| compound | symmetry | case | functional | remark | average volume per atom [Å³/atom] | expt. |
|---|---|---|---|---|---|---|
| chalcopyrite AlGaP2 | - | - | PBEsol | - | 20 | - |
| As2S2Se | No. 160 | - | rev-vdW-DF2 | - | 21 | - |
| Al2Au3Ca | No. 191 | - | PET-OMAD-S (machine-learned potential) | - | 19 | - |
| La3Ga2 | I4/mmm | +1.5% biaxial strain in the (001) plane | r²SCAN+SOC | - | 29 | - |
| half-Heusler PtTiGe | - | -3% equibiaxial strain in (110) | PET-MAD-S 1.6 (machine-learned potential) | - | 17 | - |
| SrLaAg2As2 | P-3m1 | - | PET-MAD-S 1.6 (machine-learned potential) | - | 25 | - |
| AgAlS2 | C2 | - | LDA | doubtful: it relaxed to a cell whose proportions differ from the given one's by over 8% | 20 | AgAlS2 (P3m1): volume = 18.14 Å³/atom (diffraction) |
| GaW2C | No. 194 | at a pressure of 6 GPa | MS-PBEl | - | 13 | - |
| GaAl4N2As3 | I-4m2 | - | PBEsol | - | 17 | - |
| FeB-type hafnium monoboride | No. 62 | - | LDA | - | 12 | - |
| Bi2Ag2O2SSe | No. 99 | - | rVV10 | - | 19 | - |
| TiIrCu | Cmcm | at 7.5 GPa | r2SCAN | - | 13 | - |